Calculated properties

At the SCAN level, CrTiCN (space group Cm, no. 8) (+2.4% (001) biaxial strain) shows a magnetic moment of 0.00 μB/atom.

At the GGA-PBE level, Mg$_3$CdNi$_4$O$_8$ (space group Pm, no. 6) (in the Mg$_3$CdZn$_4$O$_8$ lattice) shows a magnetic moment of 0.50 μB/atom.

At the revPBE level, GaVCGe (space group P3m1, no. 156) (pressurized to 3 GPa) (remark: doubtful) shows a magnetic moment of 0.15 μB/atom.

At the GGA-PBEsol level, Fe$_3$Pd$_2$ (space group I4/mmm, no. 139) (in the Fe$_3$Ni$_2$ lattice) shows a magnetic moment of 1.47 μB/atom.

At the GGA-PBEsol level, antiperovskite Co$_3$SnC shows a magnetic moment of 0.32 μB/atom.

At the optB86b-vdW level, FePt$_2$Ni (space group P4/mmm, no. 123) shows a magnetic moment of 1.16 μB/atom.

According to HSE, BaMnSn$_2$ (space group I4/mmm, no. 139) has a magnetic moment of 0.07 μB/atom.

According to GGA-PBEsol, CuZn7O8 (space group Amm2) has a magnetic moment of 0.06 μB/atom.

At the GGA-PBE level, BaCoSO (space group Cmcm, no. 63) (-1% (100) biaxial strain) shows a magnetic moment of 0.75 μB/atom.

At the DFT-LDA level, BaSrRu2O6 (space group Imm2) shows a magnetic moment of 0.29 μB/atom.

According to GGA-PBE, PtCoNi6 (space group R-3m) has a magnetic moment of 0.68 μB/atom.

At the WC level, bcc Fe (space group Im-3m) shows a magnetic moment of 2.06 μB/atom. In experiments on it, the saturation moment per atom is 2.2 μB (bcc).

At the PBE+D3(BJ) level, V$_2$Sn$_3$S$_8$Se$_2$ (space group P3m1, no. 156) (+3% (0001) biaxial strain) shows a magnetic moment of 0.15 μB/atom.

According to PBE+U, K$_3$NiO$_3$ (space group C2/m, no. 12) has a magnetic moment of 0.00 μB/atom.

At the PBE+U level, a two-dimensional structure of chromium sulfur bromide (CrSBr) shows a magnetic moment of 1.00 μB/atom.

At the HSE level, FeZn$_5$O$_6$ (space group Cm, no. 8) shows a magnetic moment of 0.34 μB/atom.

At the GGA-PBE level, a two-dimensional structure of chromium ditelluride (CrTe$_2$) (remark: not the ground state) shows a magnetic moment of 0.79 μB/atom.

According to GGA-PBEsol, Ti2V2Mn2FeCo (space group P4mm) (-1% uniaxial strain along [001]) has a magnetic moment of 0.08 μB/atom.

According to GGA-PBEsol, Fe3Ni2 (space group P4/mmm) (+2% biaxial strain in the (001) plane) has a magnetic moment of 1.77 μB/atom. Measurements on unstrained Fe0.6Ni0.4 (alloy, Fm-3m) find a saturation moment per atom of 1.673 μB (5 K, SQUID magnetometry).

According to GGA-PBE, PdFeCo$_3$Ni$_3$ (space group P4mm, no. 99) has a magnetic moment of 1.26 μB/atom.

At the GGA-PBE level, Y$_3$VB$_7$ (space group Cmcm, no. 63) shows a magnetic moment of 0.00 μB/atom.

At the DFT-LDA level, Ni₂AsBr (space group P3m1, no. 156) (at 4 GPa) shows a magnetic moment of 0.18 μB/atom.

At the GGA-PBE level, Co$_3$Ag (space group P-6m2, no. 187) shows a magnetic moment of 1.21 μB/atom.

At the r²SCAN level, VCuCl$_2$F (space group C2/m, no. 12) (pressurized to 6 GPa) shows a magnetic moment of 0.00 μB/atom.